Q: What does GGA-PBE give for Al1 Ga1 N2 [P3m1] (P3m1-ordered, unlike-pair fraction 17%)?
A: The computed energy band gap is 2.4 eV.

Q: What does GGA-PBE give for Cl6 Cs1 Li4 Rb1 [C2/m]?
A: The cell volume per atom is 25 Å³ per atom.

Task: estimate the GGA-PBEsol result for NaCl-type hafnium(IV) carbide (+2% [001] uniaxial strain).
Answer: average DOS within approximately ±0.2 eV of the Fermi level 0.145 states/eV per atom, E(ε) − E(0) 7.361 meV per atom and σ (uniaxial, tension positive) 9.293 GPa

When unstrained PbTiO3 (P4mm) is measured, the volume is 12.62 Å³/atom (298 K, diffraction).
Task: estimate the GGA-PBEsol result for tetragonal lead(II) titanate [P4mm] (+1.2% [100] uniaxial strain).
Answer: cell volume per atom 13 Å³ per atom